Formula & Symmetry & System & Method & Remark & Result & measured \\
\hline
cubic Li2AuSb & #216 & - & PBE & - & volume 18.0 Å³/atom & volume 16.71 Å³/atom (diffraction) \\
rhombohedral ReFePt4Ga2 & #166 & - & PET-OMat-S (machine-learned potential) & - & elastic constant C11 232.6 GPa; elastic constant C12 206.9 GPa; elastic constant C13 157.7 GPa; elastic constant C33 189.9 GPa; elastic constant C44 -7.06 GPa & - \\
BiSbSeTe2 & - & nanosheet, +4% biaxial strain in its plane & rVV10 & doubtful & ionization energy 5.64 eV & - \\
orthorhombic CdZnSSe & #25 & - & Stillinger-Weber (force field) & - & volume 23.7 Å³/atom & - \\
trigonal MoReS3Te & #156 & - & r2SCAN+rVV10 & - & density of states within about 0.2 eV of the Fermi level 0.322 states/eV per atom; spin polarisation near the Fermi level 54.90 %; largest spin moment on one atom 0.711 μB & - \\
hexagonal Ti12BCSi4 & #189 & +1.6% biaxial strain in the (0001) plane & PBE+rVV10L & - & density of states within about 0.4 eV of the Fermi level 0.640 states/eV per atom & - \\
tetragonal TaMoC2 & #123 & - & AM05 & - & formation energy -0.31 eV/atom & - \\
RbTaF3 & Pm-3m & on the lattice of RbVF3 & PBE & doubtful: a missing or small moment may come from starting with too little spin, or none & density of states within about 0.4 eV of the Fermi level 0.859 states/eV per atom; elastic constant C11 194.2 GPa; elastic constant C12 72.40 GPa; elastic constant C44 -15.91 GPa & - \\
monoclinic Y2ScInN4 & #10 & - & LDA & - & volume 12.8 Å³/atom & - \\
Li3HgB4C4 & P2/m & - & PBE+D3(BJ) & doubtful: it includes the strain energy of another functional's geometry & formation energy -0.14 eV/atom & - \\
NbSi2C3 & I-4m2 & - & r2SCAN & - & volume 11.7 Å³/atom & - \\
monoclinic CSi7 & #6 & - & PBEsol & - & density of states within about 0.2 eV of the Fermi level 0.089 states/eV per atom & - \\